Calculated properties

formula	symmetry	case	method	result	observed
PdPbO₄ (100) surface	P2/c	-	band alignment in G0W0 (on r²SCAN's bands)	IP (G0W0) 8.45 eV; E_vac − E_CBM (G0W0, most stable face) 6.21 eV	-
AuCoO₂ (01-12) surface	R-3m	-	band alignment in G0W0 (on r²SCAN's bands)	IP (G0W0) 5.61 eV; E_vac − E_CBM (G0W0, most stable face) 4.61 eV	-
thallium oxychloride (0001) surface	R-3m	-	band alignment in G0W0 (on r²SCAN's bands)	IP (G0W0) 8.97 eV; electron affinity from one-shot GW 7.09 eV	-
AlTlF₆ (01-12) surface	R-3	-	band alignment in G0W0 (on r²SCAN's bands)	IP (G0W0) 13.05 eV; E_vac − E_CBM (G0W0, most stable face) 6.17 eV	-
orthorhombic germanium monosulfide (100) surface	-	-	band alignment in G0W0 (on r²SCAN's bands)	IP (G0W0) 5.57 eV; electron affinity from one-shot GW 3.71 eV	GeS (Pnma): electron affinity = 4.11 eV (photoemission ionisation energy minus band gap); GeS (orthorhombic layered, Pnma): ionisation energy = 5.74 eV (XPS)
ReSbO₆ (01-12) surface	R-3	-	band alignment in G0W0 (on r²SCAN's bands)	IP (G0W0) 9.02 eV; E_vac − E_CBM (G0W0, most stable face) 5.99 eV	-
LiNbO3-type zinc metastannate (11-20) surface	-	-	G0W0@r²SCAN, with the vacuum from r²SCAN	IP (G0W0) 9.11 eV; electron affinity from one-shot GW 5.54 eV	-
Li3OCl	Pm-3m	(100) surface	band alignment in G0W0 (on r²SCAN's bands)	IP (G0W0) 7.38 eV; E_vac − E_CBM (G0W0, most stable face) -0.50 eV	-
SbO(AsO4)	P212121	(010) surface	band alignment in G0W0 (on r²SCAN's bands)	IP (G0W0) 11.35 eV; E_vac − E_CBM (G0W0, most stable face) 6.31 eV	-
ScKSeS (01-12) surface	P3m1	-	band alignment in G0W0 (on r²SCAN's bands)	IP (G0W0) 5.32 eV; electron affinity from one-shot GW 2.11 eV	-
Zn₂GeSe₄ (102) surface	I-42m	-	band alignment in G0W0 (on r²SCAN's bands)	IP (G0W0) 7.16 eV; electron affinity from one-shot GW 4.26 eV	-
Be₂PoTe (010) surface	Pmc2₁	-	band alignment in G0W0 (on r²SCAN's bands)	IP (G0W0) 5.85 eV; E_vac − E_CBM (G0W0, most stable face) 3.02 eV	-
zinc blende beryllium telluride (110) surface	-	atoms: as cut	band alignment in G0W0 (on r²SCAN's bands)	IP (G0W0) 6.02 eV; electron affinity from one-shot GW 2.79 eV	-
Cr₂BiAgO₈ (112) surface	I-4	-	band alignment in G0W0 (on r²SCAN's bands)	IP (G0W0) 7.65 eV; electron affinity from one-shot GW 5.23 eV	-
Li2ZrI6	R-3	(0001) surface	band alignment in G0W0 (on r²SCAN's bands)	IP (G0W0) 7.65 eV; E_vac − E_CBM (G0W0, most stable face) 4.27 eV	-
ZnS	P4/nmm	(001) surface	band alignment in G0W0 (on r²SCAN's bands)	IP (G0W0) 7.31 eV; E_vac − E_CBM (G0W0, most stable face) 3.90 eV	ZnS (cubic, F-43m): electron affinity = 3.9 eV (298 K); ZnS (phase not stated): ionisation energy = 7.5 eV
rhombohedral yttrium oxychloride (0001) surface	-	-	band alignment in G0W0 (on r²SCAN's bands)	IP (G0W0) 9.62 eV; E_vac − E_CBM (G0W0, most stable face) 2.88 eV	-
cristobalite-type boron arsenate (100) surface	-	-	band alignment in G0W0 (on r²SCAN's bands)	IP (G0W0) 12.16 eV; E_vac − E_CBM (G0W0, most stable face) 3.87 eV	-
scandium oxychloride (0001) surface	R-3m	-	G0W0@r²SCAN, with the vacuum from r²SCAN	IP (G0W0) 9.53 eV; electron affinity from one-shot GW 3.36 eV	-
TlYO₈N₂ (010) surface	P2/c	-	band alignment in G0W0 (on r²SCAN's bands)	IP (G0W0) 9.38 eV; E_vac − E_CBM (G0W0, most stable face) 6.12 eV	-
InTlF₆ (01-12) surface	R-3	-	band alignment in G0W0 (on r²SCAN's bands)	IP (G0W0) 11.21 eV; E_vac − E_CBM (G0W0, most stable face) 5.02 eV	-
GaInTl₂F₆ (100) surface	Fm-3m	-	band alignment in G0W0 (on r²SCAN's bands)	IP (G0W0) 6.32 eV; E_vac − E_CBM (G0W0, most stable face) 2.32 eV	-
TlBiO₈N₂ (010) surface	P2/c	-	band alignment in G0W0 (on r²SCAN's bands)	IP (G0W0) 9.42 eV; E_vac − E_CBM (G0W0, most stable face) 6.23 eV	-
Pb₂CsCl₉ (0001) surface	P6₃/mmc	-	band alignment in G0W0 (on r²SCAN's bands)	IP (G0W0) 9.92 eV; E_vac − E_CBM (G0W0, most stable face) 6.48 eV	-
monoclinic potassium chlorate (001) surface	P2₁/m	-	band alignment in G0W0 (on r²SCAN's bands)	IP (G0W0) 8.77 eV; E_vac − E_CBM (G0W0, most stable face) -0.71 eV	-
PbCaCl₆ (0001) surface	P312	-	band alignment in G0W0 (on r²SCAN's bands)	IP (G0W0) 9.92 eV; E_vac − E_CBM (G0W0, most stable face) 6.02 eV	-
Bi₂Ca₂Ra₂O (001) surface	I4/mmm	-	band alignment in G0W0 (on r²SCAN's bands)	IP (G0W0) 3.34 eV; electron affinity from one-shot GW 2.05 eV	-
TlSbF8	P21	(001) surface	band alignment in G0W0 (on r²SCAN's bands)	IP (G0W0) 12.92 eV; E_vac − E_CBM (G0W0, most stable face) 7.62 eV	-
TiLiON (0001) surface	P-3m1	-	band alignment in G0W0 (on r²SCAN's bands)	IP (G0W0) 7.74 eV; E_vac − E_CBM (G0W0, most stable face) 4.63 eV	-
BeZn₃S₄ (11-20) surface	R3m	-	band alignment in G0W0 (on r²SCAN's bands)	IP (G0W0) 7.22 eV	-